At the r2SCAN level, ScHfN (scandium hafnium nitride) (R3m) shows an elastic shear modulus of 84 GPa and a Young's modulus of 211 GPa.
At the r2SCAN+rVV10 level, CsKAgNbS4 (Fdd2) shows an electron effective mass for density of states calculations of 2.28 mₑ, a m*_DOS,h of 6.40 mₑ, a minimum energy separation to the next conduction band for states near the CBM of 0.02 eV, a lightest principal electron mass of 1.99 mₑ, a maximum directional electron effective mass of 3.19 mₑ and a magnitude of the exchange splitting of the conduction band edge of 0.00 eV.
According to r2SCAN+rVV10, Ba2BeAlO3N (C2/m) has a bulk elastic modulus of 104 GPa.
According to r2SCAN, H_i in CaY4Bi4Te (calcium yttrium bismuth telluride) (I4/mmm) has a net spin moment change of the simulation cell after inserting one hydrogen atom of 0.00 μB.
According to HSE06, Cd2Be3Se4S (Cmc21) has a computed direct gap Eg^dir of 3.27 eV and a computed E_gap with SO coupling of 3.17 eV.
According to r2SCAN+U, TiSn2O4 (titanium tin oxide) (P42/mbc) has a ΔEf of -2.24 eV per atom.
At the r2SCAN+rVV10 level, ordered WTe0.5S1.5 (P63/mmc) shows a density of 8.12 g/cm^3, a ΔE vs. competing phases of 27 meV per atom and an E_coh per atom of 5.42 eV per atom.
At the r2SCAN level, KTi2O4 (potassium titanium oxide) (Pmmn) shows an atomic volume of 14.0 Å3/atom.
According to r2SCAN+U, CaMn(PO4)2 (C2/m) has a bulk elastic modulus of 88 GPa.
According to r2SCAN, a (01-18)-oriented surface of Ti2MoN3 (titanium molybdenum nitride) (R-3m) has an electron work function of 3.32 eV.
According to r2SCAN+U, Bi2ThO5 (bismuth thorium oxide) (C2/m) has an atomic volume of 16.5 Å3/atom.
According to r2SCAN, the (11-23) surface of MnTi3Te6 (R-3) has a surface formation energy of 0.34 J m⁻².
According to r2SCAN, TiTa2Fe2CoAs3 (Imm2) has a ΔEf of -0.53 eV per atom.
According to HSE06, RbNaO (rubidium sodium oxide) (P4/nmm) has a computed VBM–CBM gap of 3.68 eV.
At the the study of doping limits (r2SCAN, against HSE06's band edges) level, ordered Ba0.25Sr0.75O (Pm-3m) shows an n-type doping limit below the conduction band minimum of 0.04 eV, an EF − EV at the p-type doping limit of 0.00 eV and a lesser of the p-type doping limit above EV and the n-type doping limit below EC of 0.00 eV.
At the r2SCAN level, Al23Ge6RuO48 (Pm) shows a ΔEf of -2.84 eV per atom.
According to r2SCAN, a (0001)-oriented surface of C51O (R3) (remark: may be polar) has a surface formation energy of 3.53 J m⁻².
Measurements on CuFeS2 (I-42d) find a shear modulus of 26.94 GPa (tetragonal chalcopyrite, ceramic, 300 K, derived from ultrasonic sound velocities) and a Young's modulus of 69.9 GPa (tetragonal chalcopyrite, ceramic, 300 K, derived from ultrasonic sound velocities). According to r2SCAN, chalcopyrite copper iron sulfide has an elastic shear modulus of 27 GPa and a Young's modulus of 73 GPa.
At the a hydrogen-like model (on r2SCAN's band mass) level, H_i in BaNb2O4 (barium niobium oxide) (Pbcm) (remark: a hydrogen-like estimate) shows an acceptor ionization energy of 0.04 eV and a deepest defect transition level, from the nearer of the VBM and CBM of 0.04 eV.
At the r2SCAN level, EuCo5 intermetallic (P6/mmm) shows an energetic preference for ferromagnetism over the lowest-lying alternative ordering of -91 meV per magnetic atom.
According to r2SCAN, dilute-limit Sb incorporation in fluorite-type nickel disilicide has a solution enthalpy ΔH_sol of antimony of 1.98 eV, a solution energy of Sb at the solubility limit of 1.98 eV, a V(cell with one Sb solute) − V(pristine cell) of 14.4 Å^3 and a ΔH_sol(saturation) − ΔH_sol(elemental reference) of 0.00 eV.
At the r2SCAN level, a (110)-oriented surface of chalcopyrite BeSiP2 shows a surface formation energy of 1.21 J m⁻².
According to r2SCAN+rVV10, TiBrCl (R3m) has an elastic shear modulus of 12 GPa and a Young's modulus of 29 GPa.
At the r2SCAN level, LaAlSi (P-6m2) shows a ΔEf of -0.73 eV per atom.
According to r2SCAN, Nb6GeTe (Pm-3) has a computed VBM–CBM gap of 0.00 eV.
According to r2SCAN, Ta2NiRh2Ir3 intermetallic (P-4m2) has a ΔEf of -0.65 eV per atom.
According to r2SCAN, a (31-2)-oriented surface of Sc2Ta3C5 (scandium tantalum carbide) (C2/m) has an electron work function of 3.80 eV.
At the r2SCAN level, Ti3CrC4 (P63/mmc) shows a site magnetic moment (max.) of 0.73 μB, a magnetization of 0.00 T, a modulus of the electron spin polarization P(EF) of 0.00 % and an energetic preference for ferromagnetism over the lowest-lying alternative ordering of -21 meV per magnetic atom.
Experiment gives CaH2 (orthorhombic, Pnma) a density of 1.9 g/cm³ (calculated from unit cell). At the HSE06 level, calcium hydride (P42/mnm) shows a computed direct gap Eg^dir of 4.08 eV, a density of 1.48 g/cm^3 and a ΔE vs. competing phases of 110 meV per atom.
When CaCO3 (R-3c) is measured, the density is 2.7 g/cm³ (298 K) and the cohesive energy is 5.916 eV per atom. According to r2SCAN, calcite calcium carbonate has a density of 2.72 g/cm^3, a ΔE vs. competing phases of -221 meV per atom and an E_coh per atom of 6.06 eV per atom.
At the r2SCAN+U level, NaGdZn6Ni12O32 (P1) shows an atomic volume of 10.0 Å3/atom.
According to HSE06, MgBe8C3N2 (P-3m1) has a computed direct gap Eg^dir of 4.68 eV.